Calculated properties

crystal & symmetry & system & experiment & theory & volume [Å^3/atom] \\
\hline
Sr$_{3}$Ga$_{2}$As$_{4}$ & C2/c & - & - & HSEsol & 26.3 \\
Na$_{2}$CdZnSb$_{2}$ & Pmn2$_{1}$ & - & - & PBE & 26.1 \\
TbNiAs & P6$_{3}$/mmc & - & - & PBE & 18.5 \\
ThMnRhP$_{2}$ & P4$_{2}$/mmc & - & - & r2SCAN & 17.1 \\
LuAsO$_{3}$ & R$\bar{3}$ & - & - & r2SCAN+rVV10 & 15.4 \\
Bi$_{2}$SnTe$_{4}$ & R$\bar{3}$m & - & - & HSE06 & 34.4 \\
CsCl-type ScCd & - & - & - & PBE & 22.2 \\
CuAlP$_{2}$S$_{6}$ & P$\bar{3}$1c & - & - & r2SCAN+rVV10 & 19.1 \\
SrLa$_{2}$Sc$_{2}$O$_{7}$ & I4/mmm & - & - & PBE0 & 14.1 \\
TaI$_{3}$Cl$_{2}$ & P$\bar{1}$ & - & - & r2SCAN+rVV10 & 35.0 \\
Li4PbSb2 & R-3m & - & - & r2SCAN & 22.7 \\
Mn4AsBr5 & I-4, no. 82 & - & - & r2SCAN+U+rVV10 & 25.3 \\
Cs$_{3}$LiVS$_{5}$ & P$\bar{1}$ & - & - & r2SCAN & 33.6 \\
HgS & C2/c & - & HgS (F-43m): volume 25.05 Å³/atom (diffraction) & r2SCAN+rVV10 & 24.3 \\
KCo$_{3}$TeO$_{8}$ & R$\bar{3}$m & no spin & - & r2SCAN+U & 14.2 \\
LiFeS$_{2}$ & R3 & - & - & r2SCAN & 24.1 \\
MgV2H6 & I4/mmm & - & - & HSE06 & 7.2 \\
TlNiCl$_{3}$ & P6$_{3}$/mmc & - & - & r2SCAN+U+rVV10 & 23.2 \\
Ba$_{2}$Mg(BO$_{3}$)$_{2}$ & R$\bar{3}$m & - & volume 12.38 Å³/atom (diffraction) & HSE06 & 12.5 \\
NaCuSnSe$_{2}$ & P4/nmm & - & - & HSE06 & 22.7 \\
CsMn$_{2}$F$_{6}$ & Imma & - & - & PBE+U & 17.6 \\
LuBi(BO$_{3}$)$_{2}$ & C2/m & - & - & r2SCAN & 12.0 \\
Cr$_{3}$GaH & Pm$\bar{3}$m & - & - & PBEsol & 10.1 \\
K2Lu2Pb2F & I4/mmm & - & - & r2SCAN & 31.2 \\